Simulation summary

Compound & Symmetry & Case & Method & Remark & Result & experimental value \\
\hline
iridium & Cm & - & DFT-r2SCAN & - & cell volume per atom 16.4 Å^3/atom & Ir (Fm-3m): volume = 14.15 Å³/atom (diffraction) \\
Na$_6$WSiS$_8$ & I-4 & element: Na, temperature: 600, vacancies: 2 & PET-MAD, by classical dynamics & - & log10 of the Na tracer diffusion coefficient (or its upper bound) at 600 K with 2% Na vacancies, from MD with a universal interatomic potential -5.70 cm²/s; log10 partial ionic conductivity of sodium at 600 K with 2% of Na sites unoccupied (MD with a universal ML force field, value or upper bound) -0.57 S/cm; Arrhenius barrier E$_{act}$ for Na diffusion at a vacancy fraction of 2% on Na sites, by MD with a universal ML force field 0.26 eV & - \\
Zr3CuN & Cmcm & - & DFT-r2SCAN & - & net magnetization 0.00 Bohr magnetons per atom & - \\
triclinic MnSiAs2O6 & P-1 & compare: mixture & LDA against the same mixture relaxed again & - & ΔE$_{LDA}$ vs. competing-phase mixture 15 meV/atom & - \\
HgZn3Ga4As4Te4 & Pm & - & r²SCAN+rVV10 & - & donor level depth E$_C$ − E$_D$ (hydrogenic model) 4.4 meV; orbit radius of a donor electron in the hydrogenic model 119.8 Å; static permittivity ε$_s$ in the screened Coulomb potential of a point charge 13.7 & - \\
molybdenum tetraboride(01-12) & P-3m1 & - & r²SCAN+rVV10 & - & E$_{surf}$ 3.22 J m-2 & - \\
thorium ruthenium boride (ThRu$_2$B$_2$) & Fddd & (101) surface & DFT-r2SCAN & - & E$_{vac}$ − E$_F$ 4.00 eV & - \\
Na$_2$LaAcO$_2$N$_2$H$_2$ & P-3m1 & - & DFT-r2SCAN & - & E$_f$ -1.55 eV atom⁻¹ & - \\
magnesium platinum aluminum oxide (MgPtAl$_2$O$_6$) & R3 & - & DFT-r2SCAN & - & E$_f$ -2.42 eV atom⁻¹ & - \\
copper zinc titanium nitride (CuZnTi$_4$N$_3$) & P3m1 & - & DFT-r2SCAN & - & cell volume per atom 11.4 Å^3/atom & - \\
Cu-Sn-Bi compound Cu$_9$Sn$_8$Bi$_3$ & R-3m & - & r²SCAN+rVV10 & - & shear modulus μ 33 GPa; tensile modulus 87 GPa & - \\
Mo$_3$S$_3$Br(01-12) & R-3 & - & DFT-r2SCAN & - & E$_{vac}$ − E$_F$ 4.97 eV & - \\
lithium nickel germanide (Li$_2$NiGe) & F-43m & (110) surface, no spin & DFT-r2SCAN & - & E$_{surf}$ 1.00 J m-2 & - \\
HfTe2 & P63mc & - & r²SCAN+D4 & - & interlayer sliding barrier 1.05 meV Å⁻²; interlayer sliding barrier (at the harder gap if there are two) 1.05 meV Å⁻² & - \\
La$_8$PdTa$_6$WO$_{32}$ & P1 & - & r²SCANh & - & calculated smallest direct band-gap energy E$_g$,dir 1.98 eV; calculated E$_g$ (with SOC) 1.96 eV; mass density 7.67 g/cm^3; energy relative to competing phases 24 meV/atom & - \\
Zr-Zn-Sn compound Zr$_5$ZnSn$_3$ & P6$_3$/mcm & - & DFT-r2SCAN & - & mass density 7.60 g/cm^3; energy relative to competing phases -49 meV/atom; E$_{coh}$ 5.06 eV atom⁻¹; electronic density of states at the Fermi level N(E$_F$) 0.67 per eV per atom & - \\
thorium iron germanide (ThFeGe$_2$) & P2$_1$/m & (11-2) surface & DFT-r2SCAN & - & E$_{vac}$ − E$_F$ 3.97 eV & - \\
lutetium(III) telluride & R-3m & - & r²SCANh & - & net magnetization 0.00 Bohr magnetons per atom & - \\
CaY$_3$ZnGaSe$_8$(111) & Pmn2$_1$ & - & r²SCAN+rVV10 & - & E$_{surf}$ 0.65 J m-2 & - \\
barium arsenide (Ba$_5$As$_3$) & P6$_3$/mcm & (0001) surface & r²SCAN+rVV10 & - & E$_{vac}$ − E$_F$ 1.76 eV & - \\
barium zinc sulfide (BaZnS$_2$) & C2/c & (010) surface & r²SCAN+rVV10 & - & E$_{surf}$ 0.41 J m-2 & - \\
Ni$_8$OSe$_{15}$ & Cm & - & DFT-HSE06 & - & calculated band-gap energy 1.17 eV & - \\
tantalum molybdenum oxide (Ta$_2$MoO$_8$) & Cmcm & element: Mo & PBEsol+U+V & - & mean linear-response U 5.51 eV; average intersite interaction V with the ligands from linear-response theory 1.65 eV; fraction of d character at the top of the valence band in PBEsol+U+V 1 % & - \\
zavaritskite (bismuth oxide fluoride) & P4/nmm & - & r²SCAN+D4 & - & cell volume per atom 14.4 Å^3/atom & volume = 14.66 Å³/atom (diffraction) \\
LaCdB$_5$O$_{10}$(10-2) & P2$_1$/c & - & DFT-r2SCAN & - & E$_{vac}$ − E$_{VBM}$ 5.58 eV & - \\
Tm2Be2O5 & P-1 & - & DFT-HSE06 & 4f levels left out & calculated smallest direct band-gap energy E$_g$,dir 5.87 eV; calculated E$_g$ (with SOC) 5.68 eV & - \\
zirconium tantalum carbide (Zr$_2$Ta$_2$C$_3$) & C2/m & (201) surface & DFT-r2SCAN & - & E$_{vac}$ − E$_F$ 3.70 eV & - \\
Mg3SbN & Pm-3m & - & DFT-r2SCAN & - & cell volume per atom 16.3 Å^3/atom & - \\
Cu$_6$GeMoS$_8$ & F-43m & - & DD-r²SCANH with spin-orbit coupling & - & calculated band-gap energy 0.38 eV & - \\
Th26N27 & Fm-3m & - & DFT-r2SCAN & - & mass density 11.44 g/cm^3; E$_{coh}$ 7.05 eV atom⁻¹; electronic density of states at the Fermi level N(E$_F$) 0.465 per eV per atom & - \\
manganese niobium oxide (Mn$_3$Nb$_7$O$_{14}$) & Cmcm & (001) surface & DFT-r2SCAN & - & E$_{vac}$ − E$_F$ 3.20 eV & - \\
potassium copper sulfide (K$_3$CuS$_2$) & I4$_1$32 & - & DFT-r2SCAN & - & cell volume per atom 30.6 Å^3/atom & - \\